DFT results

* ZnIn2SnSb4 (space group Fmm2): HSE06 median energy of optical excitations 3.217 eV
* hcp Pt (space group P63/mmc): EAM (force field) cell volume per atom 15.1 Å³ per atom [lab value: Pt (Fm-3m): volume 15.09 Å³/atom (diffraction)]
* TiNb2AlC2 (space group P63/mmc): HISS calculated electronic band gap 0.00 eV
* InGa3PSb3 (space group Amm2), +3% (100) biaxial strain, out-of-plane dimension fixed: PBEsol reflectance at 589 nm 42.58 %, index of refraction n for 589 nm light 3.996, index of refraction n for 193 nm light 0.731, 193 nm extinction coefficient 2.126
* Sc3P2Bi (space group P63/mmc): PET-OMat-S (machine-learned potential) elastic modulus C44 56.68 GPa, isotropic Poisson ratio (VRH) 0.267, longitudinal wave speed c_L in a polycrystal 5.064 km/s, S-wave velocity of the polycrystalline material 2.856 km/s, elastic Debye temperature θ_D 341.4 K
* Ni8N (space group P42/mnm): r2SCAN calculated electronic band gap 0.00 eV
* H2TaNbO6 (space group R3): GW (G0W0@r²SCAN) calculated electronic band gap 3.55 eV
* K2SiAsP (space group Ima2), under uniaxial strain of -2.4% in the [001] direction: HSE06 calculated electronic band gap 1.88 eV
* Mg5Ag6Ga (space group Immm): r2SCAN ΔE_f -0.18 eV/atom
* Mn2Fe3Pt2Ni3 (space group P4/mmm): PBEsol+DMFT (remark: not the ground state) calculated electronic band gap 0.00 eV
* Pd3Ni13 (space group P-6m2), at 2.5 gigapascals: PBEsol (V − V_0)/V_0 -1.101 %
* K2CdSiS4 (space group I-42m): PBEsol calculated electronic band gap 1.49 eV